## NTa (P63/mmc, No. 194)
LDA results
N(E) within ~0.2 eV of E_F: 0.252 states/eV per atom

## Sn2Ge5Si (R3m), -3% biaxial strain in the (0001) plane
GFN1-xTB (tight binding) results
V/N: 25.2 Å³ per atom

## HfVS4 (C2/m), spins alternating (010) planes
PBE+D3(BJ) results
V/N: 19.0 Å³ per atom

## FGaMnO5Sr2 (Pmmm, No. 47), +4.5% shear strain between [100] and [001]
PW91+U results
remark: not the ground state
largest local magnetic moment (spin contribution): 3.015 μB

## Li2PdH4 (I4/mmm), +3% biaxial strain in the (001) plane
PBE results
remark: without LO-TO splitting
highest-frequency Γ mode without LO–TO splitting: 1864 cm^-1

## CdSO4 (I-4)
PBEsol results
calculated band gap E_g: 3.65 eV

## GeHfNb3Si3 (Pm, No. 6), +1% uniaxial strain along [010]
LAK results
V/N: 16.5 Å³ per atom

## ErNiSi3 (Cmmm, No. 65)
PBE results
V/N: 16.1 Å³ per atom
measured: volume 16.12 Å³/atom (295 K, diffraction)

## ZnSiO3 (Ibam), +2% biaxial strain in the (100) plane
PBEsol results
V/N: 14.1 Å³ per atom
measured: unstrained ZnSiO3 (C2/c): volume 11.05 Å³/atom (diffraction)

## Ag2NiCr3O8 (R-3m)
PBE+U results
formation energy: -1.55 eV per atom

## RbCs3BrICl2 (P4/mmm)
HSE06@PBE results
calculated band gap E_g: 5.17 eV

## HfN8Si4Ti (Pm, No. 6)
HSE06 results
calculated minimum direct band gap: 3.493 eV

## ordered Ta0.5Nb0.5O2 (Cmmm, No. 65), at 10 GPa
TPSS results
N(E) within ~0.2 eV of E_F: 0.451 states/eV per atom

## AsNaZn (P4/nmm, No. 129)
PET-OMAD-S (machine-learned potential) results
wavenumber of the lowest-lying optical phonon at the Brillouin zone centre (negative if imaginary): 74.39 cm^-1

## ordered Sc0.5In0.5N (R-3m, No. 166), +0.75% uniaxial strain along [0001]
PBEsol0 results
calculated minimum direct band gap: 4.052 eV

## CuAu-ordered GaAlAs2 (P-4m2)
PBE+D3 results
reciprocal of the direction-averaged inverse hole effective mass: 0.141 m_e